When Ti$_6$BeTe$_2$ [P$\bar{6}$2m] is calculated with r²SCAN, the cell volume per atom is 17.3 A^3/atom.
Measurements on PbBr2 (Pnma) find a volume of 30.34 Å³/atom (diffraction). When PbBr$_2$ [P321] is calculated with r²SCAN, the cell volume per atom is 30.5 A^3/atom.
When Ca$_2$Rh$_3$Si [R$\bar{3}$m] is calculated with r²SCAN, the cell volume per atom is 17.1 A^3/atom.
When α-ZrNI [Pmmn] is calculated with HSE06+D3, the cell volume per atom is 23.1 A^3/atom.
We ran r²SCAN on V$_2$FeBe$_3$ [P6$_3$/mmc] and found that its cell volume per atom is 10.4 A^3/atom.
When Heusler Pd2HfAl [Fm-3m] is calculated with r²SCAN, the cell volume per atom is 16.3 A^3/atom.
When Na$_{32}$PdO$_{15}$ [Im$\bar{3}$m] is calculated with r²SCAN, the cell volume per atom is 14.5 A^3/atom.
When CaY3Si4C2 [P2/m] is calculated with r²SCAN, the cell volume per atom is 19.2 A^3/atom.
We ran optB86b-vdW on Be(NO3)2 [I-42d] and found that its cell volume per atom is 20.9 A^3/atom.
In the lab, Ba2LaNbO6 (C2/m) shows a volume of 16.10 Å³/atom (diffraction). When Ba$_2$LaNbO$_6$ [C2/m] is calculated with HSE06, the cell volume per atom is 16.1 A^3/atom.
We ran r²SCAN on Ag$_5$AlO$_2$ [P$\bar{3}$m1] and found that its cell volume per atom is 14.1 A^3/atom.
When HgZnGeS4 [I-4] is calculated with r²SCAN, the cell volume per atom is 22.6 A^3/atom.
We ran r2SCAN+rVV10 on CdCl [Immm] and found that its cell volume per atom is 27.9 A^3/atom.
We ran r²SCAN on TlSr(CO3)F [P-6m2] and found that its cell volume per atom is 16.5 A^3/atom.
When Y$_3$Sc$_3$ReTe$_2$ [P$\bar{6}$2m] is calculated with r²SCAN, the cell volume per atom is 24.9 A^3/atom.
When PbSnS$_3$ [Pnma] is calculated with HSE06+D3, the cell volume per atom is 22.2 A^3/atom.
We ran r²SCAN on Cs$_3$MgGe$_2$Br$_9$ [R3m] and found that its cell volume per atom is 35.4 A^3/atom.
When RbHTeO$_3$ [P$\bar{1}$] is calculated with r²SCAN, the cell volume per atom is 17.1 A^3/atom.
We ran r2SCAN+rVV10 on Li$_4$LaAsI$_4$ [I4/mmm] and found that its cell volume per atom is 31.0 A^3/atom.
We ran r²SCAN on SrCu [Cmcm] and found that its cell volume per atom is 28.3 A^3/atom.
When ZrHg6Zn [Fm-3m] is calculated with r²SCAN, the cell volume per atom is 21.8 A^3/atom.
We ran r2SCAN+rVV10 on NaTl$_2$TaTe$_4$ [I$\bar{4}$2m] and found that its cell volume per atom is 34.1 A^3/atom.
When Au2Pb3Bi [P-4m2] is calculated with r²SCAN, the cell volume per atom is 28.4 A^3/atom.
We ran PBEsol on Zr$_2$Nb$_5$ [I4/mmm] and found that its cell volume per atom is 18.8 A^3/atom.
We ran r2SCAN+rVV10 on BeNH [P4/nmm] and found that its cell volume per atom is 7.1 A^3/atom.
We ran r2SCAN+rVV10 on ScTeCl [C2/m] and found that its cell volume per atom is 28.5 A^3/atom.
When CsRhSe$_2$ [R$\bar{3}$m] is calculated with r2SCAN+rVV10, the cell volume per atom is 25.0 A^3/atom.
We ran r2SCAN+D4 on PtGeTe [Pca21] and found that its cell volume per atom is 20.7 A^3/atom.
We ran r2SCAN+rVV10 on NaBa$_3$Ir$_4$ [P6$_3$/mmc] and found that its cell volume per atom is 28.4 A^3/atom.
Experimentally, BaIF (P4/nmm) has a volume of 28.74 Å³/atom (diffraction). When BaIF [Pnma] is calculated with r²SCAN, the cell volume per atom is 32.2 A^3/atom.
In experiments on ThIr3B2 (P6/mmm), the volume is 13.84 Å³/atom (diffraction). We ran r²SCAN on ThIr$_3$B$_2$ [P6/mmm] and found that its cell volume per atom is 13.9 A^3/atom.
In the lab, TlF (Pma2) shows a volume of 21.63 Å³/atom (diffraction). We ran r²SCAN on TlF [Pmmn] and found that its cell volume per atom is 21.3 A^3/atom.